First-principles data

Task: estimate the PBEsol result for ScInN2 (Pmm2) ((001)-plane biaxial strain: +0.75%).
Answer: volume 12.0 Å³/atom

Q: What does PET-OMAD-S (machine-learned potential) give for TaWN2 (P-6m2)?
A: The volume is 10.4 Å³/atom.

Task: estimate the PET-OMat-S (machine-learned potential) result for MgNd (P4/mmm) ((001)-plane biaxial strain: +2%).
Answer: volume 29.9 Å³/atom
Experiment gives unstrained MgNd (Pm-3m) a volume of 29.23 Å³/atom (diffraction).

Task: estimate the PET-MAD-S 1.6 (machine-learned potential) result for SiCO4 (P21).
Answer: volume 10.5 Å³/atom

Q: What does PBEsol give for rock-salt VC (Fm-3m)?
A: The volume is 8.7 Å³/atom.
Measurements on it find a volume of 9.14 Å³/atom (diffraction).

Task: estimate the EAM (force field) result for W2CuAl5 (P4/mmm) ((110)-plane biaxial strain: +0.8%).
Answer: volume 16.3 Å³/atom

Task: estimate the PBE+U result for Cs4Mn3HgF12 (R-3m).
Answer: volume 19.4 Å³/atom

Q: What does CHGNet 0.3.0 (machine-learned potential) give for TlCu2TaS4 (Ama2) (-2.4% biaxial strain in the (001) plane)?
A: The volume is 23.8 Å³/atom.
Measurements on unstrained TlCu2TaS4 (Ama2) find a volume of 23.07 Å³/atom (diffraction).

Q: What does MACE-MPA-0 (machine-learned potential) give for Sr2Pd2In (C2/c)?
A: The volume is 26.5 Å³/atom.
In experiments on it, the volume is 25.54 Å³/atom (diffraction).

Task: estimate the Buckingham (force field) result for titanium dioxide (Pnma) (remark: doubtful: it relaxed to a cell whose proportions differ from the given one's by over 8%).
Answer: volume 17.2 Å³/atom
Experimentally, TiO2 (P42/mnm) has a volume of 10.41 Å³/atom (diffraction).

Task: estimate the PBE result for Li6In5Al (P3m1).
Answer: volume 19.6 Å³/atom

Task: estimate the PBE result for SnSi9 (R3m).
Answer: volume 21.8 Å³/atom

Q: What does GFN1-xTB (tight binding) give for In5GaNAs5 (P3m1)?
A: The volume is 25.4 Å³/atom.

Q: What does PBEsol give for SrNbO3 (I4/mcm)?
A: The volume is 12.9 Å³/atom.
In experiments on SrNbO3 (Pnma), the volume is 13.07 Å³/atom (diffraction).

Task: estimate the LDA result for NbV2W3 (Cmmm).
Answer: volume 14.8 Å³/atom

Q: What does r2SCAN give for RbSn2Sb3O12 (R-3)?
A: The volume is 16.7 Å³/atom.

Q: What does PW91 give for GeHfO4 (P-6m2)?
A: The volume is 26.0 Å³/atom.
When GeHfO4 (I41/a) is measured, the volume is 10.34 Å³/atom (diffraction).

Task: estimate the r2SCAN+rVV10 result for Pt2SSeTe2 (Pm) ((001)-plane biaxial strain: +2%).
Answer: volume 22.5 Å³/atom

Task: estimate the PBEsol result for niobium nitride (Fm-3m).
Answer: volume 10.5 Å³/atom
Experiment gives it a volume of 10.52 Å³/atom (diffraction).

Task: estimate the PBEsol result for FePtNi6 (P4/mmm).
Answer: volume 11.2 Å³/atom

Task: estimate the PBE result for Sc6GaN7 (R-3m).
Answer: volume 11.2 Å³/atom

Q: What does MS2 give for Ta2NbW2C5 (R-3m) (at 10 GPa)?
A: The volume is 10.5 Å³/atom.

Q: What does LDA give for rock-salt SnSe (Fm-3m)?
A: The volume is 25.7 Å³/atom.
In the lab, it shows a volume of 27.27 Å³/atom (diffraction).

Q: What does GFN1-xTB (tight binding) give for silicon carbide (P-6m2)?
A: The volume is 11.5 Å³/atom.
Experimentally, SiC (24-layer polytype, R3m) has a volume of 10.37 Å³/atom (diffraction).